r2SCAN gives KNa₂SbO₄ (space group I4̄2m) (on the lattice of RbNa2SbO4) a calculated smallest direct gap of 3.373 eV.

HSE06+D3 predicts that N (space group P1̄) has a calculated smallest direct gap of 9.380 eV. Measurements on N2 (Pa-3) find an optical gap of 8.5 eV (film, 6 K, VUV absorption).

HSE06 gives SrPbHf₂O₆ (space group Imm2) a calculated smallest direct gap of 4.859 eV.

HSE06 gives ordered CdS₀.₇₅Te₀.₂₅ (space group R3m) a calculated smallest direct gap of 0.671 eV.

M11-L predicts that Be₃CdTe₄ (space group P4̄3m) has a calculated smallest direct gap of 2.645 eV.

HISS+SOC predicts that LaNbO₄ (space group I4₁/a) (+3% uniaxial strain along [001]) has a calculated smallest direct gap of 6.705 eV. Experimentally, unstrained LaNbO4 (monoclinic fergusonite, C2/c) has a band gap of 4.35 eV (powder, UV-vis diffuse reflectance).

PBE0+SOC gives AgGa2SbTe2 (space group I-4m2) a calculated smallest direct gap of 0.796 eV.

HSEsol predicts that ordered Mg₀.₇₅Zn₀.₂₅O (space group C2/m) (+1.5% biaxial strain in the (100) plane) has a calculated smallest direct gap of 5.212 eV.

HSE12s gives ordered Sc₀.₇₅Al₀.₂₅N (space group I4/mmm) (at 10 GPa) a calculated smallest direct gap of 1.499 eV.

HSEsol predicts that CaBe₂PAs (space group I4mm) (on the lattice of SrBe2PAs) has a calculated smallest direct gap of 1.442 eV.

HSE06 predicts that Al2TeSSe (space group Cc) (on the lattice of Ga2TeSSe) has a calculated smallest direct gap of 3.349 eV.

HSE06 predicts that CdZn4Se2Te3 (space group R3m) (+1% uniaxial strain along [1-100]) has a calculated smallest direct gap of 1.087 eV, an energy difference ΔE with respect to the unstrained lattice of 0.522 meV atom⁻¹ and a uniaxial stress (+ tensile, − compressive) of 0.604 GPa.

HSE06+D3(BJ) predicts that Bi2InSbTe6 (space group Cm) has a calculated smallest direct gap of 0.933 eV and a harmonic mean of the directional hole effective masses of 0.362 m_0.

B1WC gives LaGaSe₂ (space group P2₁) (+1% biaxial strain in the (001) plane) a calculated smallest direct gap of 1.479 eV.

vdW-DF3-opt2 predicts that ordered In₀.₂₅Al₀.₇₅P (space group Amm2) (at 1.5 GPa) has a calculated smallest direct gap of 1.425 eV.

PBEsol predicts that vacancy-ordered double perovskite Rb₂PtBr₆ (space group Fm3̄m) has a calculated smallest direct gap of 1.100 eV.